Calculated properties

Formula  Symmetry  Case  Method  Remark  Result  experimental value
InAsTe3  P2_1/m  neutral vacant Te site  r2SCAN+rVV10  -  vacancy-induced change in total magnetic moment 0.00 μ_B  -
PbCaSr  Pnma  -  the study of doping limits (r2SCAN, against HSE06's band edges)  -  depth of the n-type pinning level below the bottom of the conduction band -0.618 eV; p-type Fermi level limit above Ev -0.73 eV  -
Ag8Hg3Ge4WO16(010) surface  P1  -  r2SCAN meta-GGA  perhaps lowered by a distortion  surface formation energy 0.2 J m⁻²  -
ZrSc5N4  P-3m1  -  r2SCAN meta-GGA  -  mass density 4.33 g cm⁻³; E_compound − E_competing phases 44 meV per atom; cohesive energy 6.21 eV/atom; total density of states (TDOS) at EF 0.30 per eV per atom  -
HfMoP  P-62m  -  r2SCAN meta-GGA  -  mass density 10.83 g cm⁻³; E_compound − E_competing phases -76 meV per atom; cohesive energy 6.16 eV/atom; total density of states (TDOS) at EF 0.33 per eV per atom  -
olivine-type Ca2SiSe4  -  -  r2SCAN meta-GGA  -  formation enthalpy -1.6 eV/atom  -
Cu2ZnSiS4  Pc  -  a fit to the RPA's screening (on r2SCAN's bands)  -  inverse screening length 1.31 Å⁻¹  -
Be8Si8Sb15N  C2  -  HSE06 hybrid DFT  -  net magnetic moment μ 0.0 μB/atom  -
TiNaKO3  C2/c  -  r2SCAN+rVV10  -  volume 14 Å3/atom  -
BiSn4In(111) surface  C2/m  -  RPBE  -  Ead of O using RPBE 0.67 eV; CO adsorption energy (RPBE) 0.02 eV; energy of adsorption of O minus that of CO using the Hammer–Hansen–Nørskov revised PBE (RPBE) functional 0.66 eV  -
Zn3CuRh2  Cmmm  -  r2SCAN meta-GGA  -  mass density 9.86 g cm⁻³; E_compound − E_competing phases -2 meV per atom; cohesive energy 3.60 eV/atom; total density of states (TDOS) at EF 0.17 per eV per atom  -
Sc2Ni3Ir  R-3m  (20-25) surface, no spin  r2SCAN meta-GGA  -  work function φ 3.7 eV  -
Tl3GeTe3  P-1  -  HSE06 hybrid DFT  -  calculated band gap 1.2 eV  -
V12Li2O29  C2/m  -  r2SCAN+U  -  calculated band gap 0.0 eV  -
L12 In3Y  -  -  r2SCAN meta-GGA  -  volume 25 Å3/atom  volume = 24.33 Å³/atom (diffraction)
open-framework Si (Si24)  Cmcm  -  the study of doping limits (r2SCAN, against HSE06's band edges)  -  depth of the n-type pinning level below the bottom of the conduction band -1.15 eV; p-type Fermi level limit above Ev -1.12 eV; lower of the n-type and p-type doping limits -1.15 eV  -
Ti2CSb  P63/mmc  (0001) surface  BEEF-vdW, on RPBE's structures  -  H adsorption energy (BEEF-vdW) -0.78 eV; BEEF-vdW-computed energy of adsorption for OH -2.00 eV; ΔE_H* − ΔE_OH* (BEEF-vdW) 1.22 eV  -
PdCu3  R-3m  -  r2SCAN meta-GGA  -  volume 12 Å3/atom  PdCu3 (P4/mmm): volume = 12.50 Å³/atom (diffraction)
Pb3NiHf5  P6_3/mcm  -  r2SCAN+rVV10  -  volume 21 Å3/atom  -
Cd24Mg7BaTe32(113) surface  Fmm2  -  r2SCAN meta-GGA  -  surface formation energy 0.4 J m⁻²  -
PdSeO4  C2/c  -  optB86b-vdW  -  mass density 4.61 g cm⁻³; E_compound − E_competing phases 152 meV per atom  -
SnGa2MgN4  I-42m  -  r2SCAN meta-GGA  -  shear modulus G 84 GPa; Young modulus 215 GPa  -
CaTaPd6  P4/mmm  (001) surface  r2SCAN meta-GGA  on the Pd side of (001), with the saddle 0.52 eV below the gas  r2SCAN H2S(g) dissociative chemisorption barrier 0.00 eV  -
tetrarooseveltite (BiAsO4)  -  (112) slab  r2SCAN meta-GGA  -  surface formation energy 0.7 J m⁻²  -